First-principles data

* tetragonal NaAlSe2 (I-42d): r2SCAN meta-GGA electronic permittivity 4.37
* tetragonal KCa4As3 (P4/mmm): r2SCAN meta-GGA electronic permittivity 5.82
* KBrO3 (R3m): r2SCAN meta-GGA electronic permittivity 2.76, lowest optical vibration at Γ 98 cm⁻¹, highest vibration at Γ, with the longitudinal shift 840 cm⁻¹
* tetragonal NaAlS2 (I4/mcm): r2SCAN meta-GGA electronic permittivity 4.31
* NaBeBO3 (P63/m): r2SCAN meta-GGA electronic permittivity 2.49, lowest optical vibration 106 cm⁻¹, highest vibration at Γ, with the longitudinal shift 1446 cm⁻¹, polar coupling factor 1/ε∞ − 1/ε0 0.202
* tetragonal CsTlTe2 (I-4m2): r2SCAN meta-GGA electronic permittivity 8.27
* NaYF4 (P4/mmm): r2SCAN meta-GGA electronic permittivity 2.17, lowest optical vibration 161 cm⁻¹, highest vibration at Γ, with the longitudinal shift 484 cm⁻¹, frequency of Na in step with its own copies 195 cm⁻¹
* BaTiO3 (P4mm): DFT (PBEsol) electronic permittivity 6.16, lowest optical vibration at Γ -39 cm⁻¹, highest vibration at Γ, with the longitudinal shift 724 cm⁻¹; vs observed: BaTiO3 (tetragonal perovskite, P4mm): electronic permittivity = 5.3 (single crystal, ellipsometry)
* rhombohedral SnP2O7 (R-3): r2SCAN meta-GGA electronic permittivity 2.58
* BaAg2GeS4 (I-42m): r2SCAN meta-GGA electronic permittivity 6.01, lowest optical vibration at Γ -12 cm⁻¹, highest vibration at Γ, with the longitudinal shift 409 cm⁻¹
* orthorhombic CsBa2LaO4 (Cmmm): r2SCAN meta-GGA electronic permittivity 3.87, lowest optical vibration 43 cm⁻¹, top vibration frequency 442 cm⁻¹
* Ba2HfWO7 (Ama2): r2SCAN meta-GGA electronic permittivity 4.33
* NaBF4 (P6222): r2SCAN meta-GGA electronic permittivity 1.64
* monoclinic Na2PtBr6 (P21/c): r2SCAN meta-GGA electronic permittivity 4.53
* ZrVO3(PO4) (P-1): r2SCAN meta-GGA electronic permittivity 3.10, lowest optical vibration 40 cm⁻¹, highest vibration at Γ, with the longitudinal shift 1185 cm⁻¹, largest principal refractive index 1.77, largest principal Born charge of Zr 7.60 e
* rhombohedral KPd2Se3 (R-3m): r2SCAN meta-GGA electronic permittivity 10.93